First-principles data

La4FeSn8 [Pmm2] by r²SCAN -> electrons per atom (filled shells, La 5d) 2.2, band centre from the Fermi level (filled shells, La 5d) -1.97 eV, electrons per atom (filled shells, La 4f) 0.1, band centre from the Fermi level (filled shells, La 4f) -1.34 eV, electrons per atom (filled shells, Fe 3d) 6.7, band centre from the Fermi level (filled shells, Fe 3d) -2.77 eV
Sc4Ni2PtCu [R-3m] by r²SCAN (remark: metallic, and in good metals electrons carry most of the heat) -> bulk over shear modulus 2.39, longitudinal sound speed 5.13 km/s, transverse sound speed 2.66 km/s, mean sound speed 2.98 km/s, Debye temperature 349 K, minimum lattice thermal conductivity 0.90 W/(m K)
TiSnO3 [P21/m] by r2SCAN+rVV10 -> shear modulus 32.7 GPa, Young's modulus 80.7 GPa, Poisson ratio 0.23, density 5.08 g/cm³, hydrostatic bulk modulus 46.8 GPa, universal anisotropy index 1.7 [experimental value: TiSnO3 (R-3): bulk modulus = 23 GPa (synchrotron powder diffraction in a diamond anvil cell to 19 GPa)]
Tl4SrU3O12 [Im-3m] by r²SCAN -> nearest neighbours (U–O) 1.93 Å, nearest neighbours (Sr–O) 2.45 Å, nearest neighbours (Tl–O) 3.10 Å
CuV6O15 [P1] by r2SCAN+U -> elastic constant (C45) -3.3 GPa, elastic constant (C46) 4.5 GPa, elastic constant (C56) -4.5 GPa
SrCa5Bi6 [P2/m] by r2SCAN+rVV10 -> interband ε2 (3 eV) 7.6, interband ε2 (5 eV) 7.7
Zn2In3Ga4 [C2/m] by r²SCAN -> volume 20.6 Å³ per atom
C13H18N2O4 [Cc] by r2SCAN+rVV10 -> bulk over shear modulus 2.88, longitudinal sound speed 3.67 km/s, transverse sound speed 1.79 km/s, mean sound speed 2.01 km/s, Debye temperature 290 K, minimum lattice thermal conductivity 0.95 W/(m K)